With DFT (r2SCAN), we obtain for Mo2 Si6 W1 (space group C222) a cell volume per atom of 13.3 Å3/atom.
With DFT (r2SCAN), we obtain for Ag1 Li3 (space group Fm3̄m) a bulk modulus K of 27 GPa.
Calculations on a neutral Co-on-Zn antisite in CoZnO3 (space group R-3) (40-atom cell) with SCAN (remark: doubtful: the result may have an error that comes from the set-up or the analysis) yield a calculated largest energy gap near the Fermi level of 0.384 eV.
Calculations on Sb_Pt (site 1 of 3) in a sheet of ordered PtS₀.₂₅Se₁.₇₅ (sublattice concentration 1/8) with DFT (PBE) (remark: doubtful) yield an electron work function of 4.55 eV.
Calculations on Ga5 In1 N6 (space group P3m1) with DFT (r2SCAN) yield a calculated largest energy gap near the Fermi level of 1.273 eV and a calculated energy gap between occupied and unoccupied states of 1.273 eV.
With DFT (PBE), we obtain for a (110)-oriented ordered Sn₀.₅Si₀.₅O₂ surface (space group I4₁/amd) (11.6-Å-thick slab) a mean NN distance of 1.733 Å, a geometric slab thickness excluding atomic radii of 11.27 Å and a closest atom–atom distance of 1.642 Å.
Calculations on a 2D slab of ordered SnS₀.₅SeTe₀.₅ (space group Pm) (2-layer) with r2SCAN+rVV10 (remark: doubtful) yield a conduction band minimum below the vacuum level of 5.67 eV.
Calculations on Ag2 Cu3 Ni1 (space group C2/m) with EAM (force field) yield a softest optical mode frequency at q = 0 (negative if unstable) of 57.72 cm⁻¹.
Calculations on a vanadium-for-Zr substitution (site 3 of 3) in C2 Si1 Zr1 (space group P3m1) (16.7% V-doped) with DFT (PBEsol) yield a lattice parameter a of 3.267 Å, a c-axis length of 16.53 Å, a mean dopant–neighbour distance over the 4 closest atoms of 1.984 Å and a change in cell volume per atom of -3.118 %.
With DFT (PBEsol), we obtain for Ag1 As1 Ca1 (space group P6̄2m) (remark: doubtful) a Voigt–Reuss–Hill shear modulus of 42.30 GPa, an aggregate Young's modulus Y (VRH) of 105.7 GPa, a second-order elastic constant C11 of 122.4 GPa, a second-order elastic constant C12 of 40.14 GPa, a second-order elastic constant C13 of 45.82 GPa and a second-order elastic constant C33 of 124.2 GPa.
Calculations on V_Al⁰ in cobalt blue (CoAl₂O₄) (calculated in a cell of 28 atoms) with DFT (PBEsol) yield a calculated largest energy gap near the Fermi level of 0.352 eV and a calculated energy gap between occupied and unoccupied states of 0.000 eV. As measured, CoAl2O4 (Fd-3m) has a band gap of 3.9 eV (powder, nanostructure, diffuse reflectance).
With LAK, we obtain for Al3BP4 (space group P-43m) a cell volume per atom of 18.4 Å3/atom.